DFT results

Calculations on Cu12Al3Sn (space group P-6m2) with PET-OMat-S (machine-learned potential) yield a shear modulus (Hill average) of 46.00 GPa, a Young's modulus (Hill average) of 122.8 GPa, a highest zone-centre vibration of the computed cell of 284.7 cm⁻¹, an energy of mixing from Cu3Sn and Cu3Al in the P63/mmc structure of 17.93 meV/atom, a Poisson's ratio (Hill average) of 0.335 and a longitudinal speed of sound in a polycrystal of 4.894 km/s. Calculations on MoRu3Al2 (space group Cmmm) with MACE-MPA-0 (machine-learned potential) yield a shear modulus (Hill average) of 120.7 GPa, a Young's modulus (Hill average) of 313.2 GPa, a highest zone-centre vibration of the computed cell of 315.7 cm⁻¹, a Poisson's ratio (Hill average) of 0.297, a longitudinal speed of sound in a polycrystal of 6.869 km/s and a transverse speed of sound in a polycrystal of 3.689 km/s. Calculations on CaYO2Cl (space group No. 12) with DFT-PBEsol yield a shear modulus (Hill average) of 16.46 GPa, a Young's modulus (Hill average) of 45.39 GPa, a Poisson's ratio (Hill average) of 0.379, a longitudinal speed of sound in a polycrystal of 4.893 km/s and a transverse speed of sound in a polycrystal of 2.160 km/s. With PET-OMat-S (machine-learned potential), we obtain for the V-Al compound V4Al5 (space group No. 139) a shear modulus (Hill average) of 55.60 GPa, a Young's modulus (Hill average) of 145.9 GPa, an elastic constant C11 of 230.9 GPa, an elastic constant C12 of 55.66 GPa, an elastic constant C13 of 104.2 GPa and an elastic constant C33 of 175.5 GPa. Calculations on Sr3NBi (space group No. 221) with DFT (r2SCAN) yield a shear modulus (Hill average) of 40.22 GPa, a Young's modulus (Hill average) of 94.21 GPa, an elastic constant C11 of 102.8 GPa, an elastic constant C12 of 20.21 GPa, an elastic constant C44 of 39.52 GPa and a Poisson's ratio (Hill average) of 0.171. Calculations on Hg3In2GaTe3I3 (space group P31m) with MACE-MPA-0+D3(BJ) (machine-learned potential) yield a shear modulus (Hill average) of 10.47 GPa, a Young's modulus (Hill average) of 26.80 GPa, a highest zone-centre vibration of the computed cell of 226.4 cm⁻¹, an energy of mixing from HgGaTeI and HgInTeI in the P3m1 structure of -0.285 meV/atom and a Poisson's ratio (Hill average) of 0.280. Calculations on the rubidium potassium tin antimonide RbK2SnSb3 (space group No. 8) with DFT-PBEsol yield a shear modulus (Hill average) of 9.98 GPa, a Young's modulus (Hill average) of 25.40 GPa, a Poisson's ratio (Hill average) of 0.273, a longitudinal speed of sound in a polycrystal of 2.818 km/s, a transverse speed of sound in a polycrystal of 1.575 km/s and an elastic Debye temperature of 155.0 K. Calculations on the cesium potassium hydride CsK4H5 (space group No. 12) with PET-OMAD-S+D3(BJ) (machine-learned potential) yield a shear modulus (Hill average) of 10.09 GPa, a Young's modulus (Hill average) of 24.20 GPa, a Poisson's ratio (Hill average) of 0.200, a longitudinal speed of sound in a polycrystal of 3.485 km/s, a transverse speed of sound in a polycrystal of 2.135 km/s and an elastic Debye temperature of 250.1 K. Calculations on spinel MgGa2O4 with hybrid DFT (HSE06) yield a shear modulus (Hill average) of 86.01 GPa, a Young's modulus (Hill average) of 224.0 GPa, an elastic constant C11 of 255.9 GPa, an elastic constant C12 of 154.8 GPa, an elastic constant C44 of 122.8 GPa and a Poisson's ratio (Hill average) of 0.302. In the lab, it shows a C11 of 280.18 GPa (spinel, single crystal, 295 K, resonant ultrasound spectroscopy), a C12 of 148 GPa (spinel, single crystal, 295 K, resonant ultrasound spectroscopy) and a C44 of 129.87 GPa (spinel, single crystal, 295 K, resonant ultrasound spectroscopy). With PET-OMat-S (machine-learned potential), we obtain for Zn3S2Te (space group P3m1) a shear modulus (Hill average) of 26.65 GPa, a Young's modulus (Hill average) of 68.92 GPa, an elastic constant C11 of 96.72 GPa, an elastic constant C12 of 34.51 GPa, an elastic constant C13 of 32.04 GPa and an elastic constant C33 of 109.8 GPa. With MACE-MPA-0 (machine-learned potential), we obtain for ScWN3 (space group P21/m) a shear modulus (Hill average) of 46.51 GPa, a Young's modulus (Hill average) of 121.2 GPa, a Poisson's ratio (Hill average) of 0.303, a longitudinal speed of sound in a polycrystal of 5.028 km/s, a transverse speed of sound in a polycrystal of 2.673 km/s and an elastic Debye temperature of 370.6 K. With rVV10, we obtain for Te (space group No. 5) a shear modulus (Hill average) of 16.22 GPa, a Young's modulus (Hill average) of 40.79 GPa, a Poisson's ratio (Hill average) of 0.258, a longitudinal speed of sound in a polycrystal of 2.886 km/s, a transverse speed of sound in a polycrystal of 1.650 km/s and an elastic Debye temperature of 166.0 K. Experimentally, Te (A8, P3121) has a shear modulus of 16.7 GPa. Experimentally, Te (P3121) has a Young's modulus of 41 GPa and a Debye temperature of 153 K (low-temperature value). Experimentally, Te (P3221) has a transverse speed of sound of 1.41 km/s (polycrystal, 98% dense, ultrasonic pulse-echo). Experimentally, Te (hexagonal, P3121) has a Poisson's ratio of 0.33 and a longitudinal speed of sound of 2610 m/s (293 K). With MACE-MPA-0 (machine-learned potential), we obtain for YNi2Cu4 (space group I4/mmm) a shear modulus (Hill average) of 43.57 GPa, a Young's modulus (Hill average) of 115.9 GPa, an elastic constant C11 of 148.1 GPa, an elastic constant C12 of 113.0 GPa, an elastic constant C13 of 69.81 GPa and an elastic constant C33 of 222.8 GPa. With PET-MAD-S 1.6 (machine-learned potential), we obtain for BaSnPbTe3 (space group C2/m) a shear modulus (Hill average) of 20.07 GPa, a Young's modulus (Hill average) of 50.80 GPa, a highest zone-centre vibration of the computed cell of 122.6 cm⁻¹, an energy of mixing from BaPb2Te3 and BaSn2Te3 in the P-3m1 structure of 2.137 meV/atom, a Poisson's ratio (Hill average) of 0.266 and a longitudinal speed of sound in a polycrystal of 3.150 km/s. Calculations on the palladium copper arsenide Pd6CuAs (space group No. 139) with PET-MAD-S 1.6 (machine-learned potential) yield a shear modulus (Hill average) of 44.42 GPa, a Young's modulus (Hill average) of 122.0 GPa, an elastic constant C11 of 216.7 GPa, an elastic constant C12 of 108.7 GPa, an elastic constant C13 of 151.4 GPa and an elastic constant C33 of 191.7 GPa. Calculations on Ga4TeS3 (space group No. 8) with PET-OMAD-S+D3(BJ) (machine-learned potential) yield a shear modulus (Hill average) of 19.39 GPa, a Young's modulus (Hill average) of 49.38 GPa and a Poisson's ratio (Hill average) of 0.273. With PET-OMat-S (machine-learned potential), we obtain for K2Na2Zn3CdBi2Sb2 (space group No. 8) a shear modulus (Hill average) of 13.65 GPa, a Young's modulus (Hill average) of 34.00 GPa, a highest zone-centre vibration of the computed cell of 183.6 cm⁻¹, an energy of mixing from KNaCd2BiSb and KNaZn2BiSb in the P3m1 structure of 6.628 meV/atom, a Poisson's ratio (Hill average) of 0.245 and a longitudinal speed of sound in a polycrystal of 2.870 km/s. With SevenNet-0 (machine-learned potential), we obtain for Ag2CdGeSeTe3 (space group No. 8) a shear modulus (Hill average) of 8.62 GPa, a Young's modulus (Hill average) of 24.08 GPa, a Poisson's ratio (Hill average) of 0.397, a longitudinal speed of sound in a polycrystal of 2.990 km/s, a transverse speed of sound in a polycrystal of 1.235 km/s and an elastic Debye temperature of 131.5 K. With EAM (force field), we obtain for the Pd-Au compound Pd3Au4 (space group No. 71) a shear modulus (Hill average) of 35.86 GPa, a Young's modulus (Hill average) of 100.7 GPa, a Poisson's ratio (Hill average) of 0.404, a longitudinal speed of sound in a polycrystal of 3.688 km/s, a transverse speed of sound in a polycrystal of 1.478 km/s and an elastic Debye temperature of 197.8 K. With PET-OMat-S (machine-learned potential), we obtain for the strontium zinc silicide SrZnSi (space group No. 187) a shear modulus (Hill average) of 35.84 GPa, a Young's modulus (Hill average) of 86.34 GPa, an elastic constant C11 of 118.2 GPa, an elastic constant C12 of 27.06 GPa, an elastic constant C13 of 19.11 GPa and an elastic constant C33 of 80.59 GPa. With PET-OMat-S (machine-learned potential), we obtain for the Sc-Ni-Cu-Ga compound Sc4NiCu2Ga (space group No. 166) a shear modulus (Hill average) of 39.07 GPa, a Young's modulus (Hill average) of 102.3 GPa, an elastic constant C11 of 147.2 GPa, an elastic constant C12 of 70.23 GPa, an elastic constant C13 of 50.82 GPa and an elastic constant C33 of 164.8 GPa. Calculations on the Ta-Cr compound Ta2Cr (space group No. 139) with MACE-MPA-0 (machine-learned potential) yield a shear modulus (Hill average) of 86.67 GPa, a Young's modulus (Hill average) of 232.6 GPa, an elastic constant C11 of 407.4 GPa, an elastic constant C12 of 178.8 GPa, an elastic constant C13 of 165.8 GPa and an elastic constant C33 of 370.7 GPa. With PET-OMat-S (machine-learned potential), we obtain for the Ti-Co-Ni compound Ti5Co6Ni (space group No. 71) a shear modulus (Hill average) of 60.93 GPa, a Young's modulus (Hill average) of 163.8 GPa, a Poisson's ratio (Hill average) of 0.344, a longitudinal speed of sound in a polycrystal of 5.977 km/s, a transverse speed of sound in a polycrystal of 2.916 km/s and an elastic Debye temperature of 419.3 K. Calculations on Sc4P3S (space group No. 65) with PET-MAD-S 1.6 (machine-learned potential) yield a shear modulus (Hill average) of 65.45 GPa, a Young's modulus (Hill average) of 159.0 GPa, a highest zone-centre vibration of the computed cell of 333.6 cm⁻¹, a Poisson's ratio (Hill average) of 0.214, a longitudinal speed of sound in a polycrystal of 7.259 km/s and a transverse speed of sound in a polycrystal of 4.377 km/s.